{"compound": "Pt2RhCoAl4", "space_group": "No. 65", "method": "GGA-PBEsol", "frequency of the lowest Γ-point optical mode (negative values denote imaginary frequencies) [cm^-1]": 72.42}
{"compound": "CaHgGa6", "space_group": "No. 123", "system": "at 5 GPa", "method": "BEEF-vdW", "DOS within ~0.2 eV of EF [states/eV per atom]": 0.285}
{"compound": "ZrRuMnAl", "space_group": "F-43m", "system": "-1.6% uniaxial strain along [001]", "method": "GGA-PBEsol", "total magnetic moment per atom [Bohr magnetons per atom]": 0.5}
{"compound": "Y2Nb3FeGe4", "space_group": "C222", "method": "PET-OMat-S (machine-learned potential)", "V/N [A^3/atom]": 19}
{"compound": "FePtNi3", "space_group": "Cmcm", "method": "EAM (force field)", "compression modulus [GPa]": 179}
{"compound": "LiIrNiGa", "space_group": "No. 216", "method": "r²SCAN", "V/N [A^3/atom]": 12}
{"compound": "Cd2HgTe3", "space_group": "No. 156", "method": "GGA-PBEsol", "computed bandgap energy [eV]": 0.0}
{"compound": "B-type yttrium oxide", "system": "at 5 GPa", "lab value": "Y2O3 (C2/m): a = 13.892, b = 3.494, c = 8.614 Å (synchrotron powder XRD, on the paper's own axes); Y2O3 (monoclinic, C2/m) at ambient pressure: density 5.43 g/cm³", "method": "r²SCAN", "unit-cell parameter a [Å]": 13.73, "b [Å]": 3.466, "unit-cell edge length c [Å]": 8.532, "density ρ [g/cm³]": 5.622, "mean nearest-neighbor separation [Å]": 2.216, "shortest center-to-vertex distance in the O coordination polyhedron [Å]": 2.159}